Simulation summary

When tetragonal potassium bifluoride is calculated with r2SCAN meta-GGA, the V/N is 13.2 Å^3/atom. In experiments on KHF2 (I4/mcm), the volume is 13.68 Å³/atom (diffraction).
We ran DFT (PBEsol) on rock-salt zirconium nitride (ε_[110] = +1.5%, uniaxial) and found that its crystallographic density Dx is 7.364 g cm⁻³, its average nearest-neighbor distance ⟨dNN⟩ is 2.272 angstrom, its shortest N–X distance (X in the first shell) is 2.272 angstrom, its longest center-to-vertex distance in the N coordination polyhedron is 2.285 angstrom and its mean transverse normal strain is -0.438 %. Measurements on unstrained ZrN (cubic, Fm-3m) find a density of 7.09 g/cm³ (298 K).
When Ti3AlC (Pm-3m) is calculated with DFT-LDA, the density of states within about 0.2 eV of the Fermi energy is 0.562 states/eV per atom.
When fluorite-type PtGa2 is calculated with PET-OMat-S (machine-learned potential), the V/N is 18.2 Å^3/atom. Measurements on PtGa2 (Fm-3m) find a volume of 17.21 Å³/atom (diffraction).
When thallium indium disulfide-III is calculated with DFT (PBEsol), the lowest zone-center optical phonon frequency (negative if imaginary) is 35.11 cm^-1, the orientation-averaged phonon thermal conductivity at 300 K is 1.377 W/(m·K), the κL (⊥ c, 300 K) is 1.494 W/(m·K) and the average lattice thermal conductivity of the isotopically pure crystal at 300 K is 1.378 W/(m·K).
When TaAgCo2 (P4/mmm) (constrained to the TaRuCo2 lattice) is calculated with DFT-LDA, the total magnetic moment per atom is 0.00 μ_B/atom.
We ran PET-MAD-S 1.6 (machine-learned potential) on Nb6SnPb (Pm-3) and found that its V/N is 19.0 Å^3/atom.
We ran DFT-LDA on ScAl3N4 (Pm-3m) and found that its isotropic aggregate VS is 6.984 km/s and its elastic-constant Debye temperature TD is 1102 K.
When Hf2TiN3 (P-3m1) is calculated with vdW-DF-cx, the enthalpy of formation is -1.98 eV per atom.
We ran DFT (PBEsol) on Ga2AlN3 (I-4m2) (constrained to the In2AlN3 lattice) and found that its calculated Eg is 1.04 eV. In experiments on Ga2AlN3 (alloy, P63mc), the band gap is 4.09 eV (film, photoluminescence peak).
We ran r2SCAN meta-GGA on Ti2RuAl5 (P4/mmm) (constrained to the W2RuAl5 lattice) and found that its density of states within about 0.2 eV of the Fermi energy is 0.770 states/eV per atom.
We ran DFT (PBEsol) on hcp yttrium ((11-20) plane strained biaxially by +0.75%) and found that its lattice parameter a is 3.614 angstrom, its c lattice constant is 5.639 angstrom, its crystallographic density Dx is 4.658 g cm⁻³, its average nearest-neighbor distance ⟨dNN⟩ is 3.503 angstrom, its shortest Y–X distance (X in the first shell) is 3.503 angstrom and its longest center-to-vertex distance in the Y coordination polyhedron is 3.614 angstrom. As measured, unstrained Y (P63/mmc) has a density of 4.47 g/cm³. As measured, unstrained Y (α, P63/mmc) has a = 3.648, c = 5.732 Å (298 K).
We ran DFT (PBEsol) on hcp rhenium and found that its V/N is 14.6 Å^3/atom. When it is measured, the volume is 14.71 Å³/atom (diffraction).
When silver indium telluride (AgInTe2) (I-42d) is calculated with PET-OMAD-S (machine-learned potential), the enthalpy of formation is -0.21 eV per atom. Experiment gives it a formation enthalpy of -123 kJ/mol, or -0.3187 eV/atom.
We ran DFT (PBEsol) on TiSiC2 (P-4m2) (-1% biaxial strain in the (110) plane) and found that its K0 is 194 GPa.
When AuIn2 (Fm-3m) is calculated with DFT (PBE), the density of states within about 0.2 eV of the Fermi energy is 0.349 states/eV per atom and the average Fermi velocity is 11.78 10⁵ m/s.
We ran revTPSS on In2PN (P-4m2) and found that its V/N is 20.5 Å^3/atom.
When wurtzite BP (P63mc) is calculated with PET-OMAD-S (machine-learned potential), the V/N is 11.6 Å^3/atom. In the lab, BP (F-43m) shows a volume of 11.68 Å³/atom (diffraction).
When CSi7 (P3m1) is calculated with GFN1-xTB (tight binding), the density of states within about 0.2 eV of the Fermi energy is 0.044 states/eV per atom.
We ran DFT (PBEsol) on PbF2 (Fm-3m) and found that its calculated Eg is 4.31 eV. When it is measured, the band gap is 5.84 eV (298 K, reflectance).
We ran mBJ on CsSrCl3 (Pm-3m) (on the lattice of CsCdCl3) (remark: doubtful) and found that its directional harmonic mean hole mass ⟨1/mh*⟩⁻¹ is 2.117 mₑ.
When ordered ZnSe0.5Te0.5 (P-4m2) (-3.6% equibiaxial strain in (001), other strain components zero) is calculated with r²SCAN+D4, the calculated direct gap Eg,dir is 1.627 eV. As measured, unstrained ZnSe0.5Te0.5 (alloy, F-43m) has a band gap of 2.3 eV.
We ran TPSS on rock-salt CaO (Fm-3m) and found that its V/N is 14.0 Å^3/atom. As measured, CaO (Fm-3m) has a volume of 13.97 Å³/atom (293 K, diffraction).
We ran DFT-LDA on diamond cubic silicon (Fd-3m) (at 4.5 gigapascals) and found that its calculated Eg is 0.41 eV. Measurements on Si (cubic, Fd-3m) at ambient pressure find a band gap of 1.11 eV.
We ran r2SCAN meta-GGA on Ga2InP3 (P3m1) and found that its directional harmonic mean hole mass ⟨1/mh*⟩⁻¹ is 0.229 mₑ.
We ran DFT-LDA on Nowotny–Juza lithium zinc nitride (at 15 gigapascals) and found that its lowest zone-center optical phonon frequency (negative if imaginary) is 417.0 cm^-1.
When cubic perovskite CsHgF3 (at 10 gigapascals) is calculated with DFT (PBE), the effective mass of electrons is 0.34 mₑ.
We ran r2SCAN meta-GGA on beryllium (Be) (P63/mmc) (at 2.5 gigapascals) (remark: doubtful) and found that its phonon contribution to the basal-plane electrical resistivity at 300 K is 2.655 μΩ·cm. When Be (hexagonal, P63/mmc) at ambient pressure is measured, the resistivity is 3.12 μΩ cm (single crystal, in the basal plane, 273 K).
When matlockite-type BaFCl (P4/nmm) (at 1.5 gigapascals) is calculated with DFT (PBEsol), the arithmetic mean of the Voigt and Reuss shear moduli is 21.92 GPa, the polycrystalline Young's modulus (Hill) is 58.07 GPa, the single-crystal elastic constant C11 is 85.90 GPa, the single-crystal elastic constant C12 is 33.67 GPa and the single-crystal elastic constant C13 is 45.04 GPa. In the lab, BaFCl (P4/nmm) at ambient pressure shows a C11 of 71.9 GPa (sound velocities), a C12 of 28.2 GPa (sound velocities) and a C13 of 31.9 GPa (sound velocities).
We ran DFT (PBEsol) on AuCu3-type LaPd3 (remark: doubtful) and found that its density of states within about 0.2 eV of the Fermi energy is 0.244 states/eV per atom.
When ordered Hg0.5Cd0.5S (P3m1) (constrained to the HgZnS2 lattice) is calculated with DFT (PBEsol), the average nearest-neighbor distance ⟨dNN⟩ is 2.423 angstrom and the ⟨dNN⟩ (Cd site, 4-fold coordination) is 2.422 angstrom.
When ScInN2 (R3m) is calculated with DFT (PBE) (remark: doubtful: it includes the strain energy of another functional's geometry), the enthalpy of formation is -0.74 eV per atom.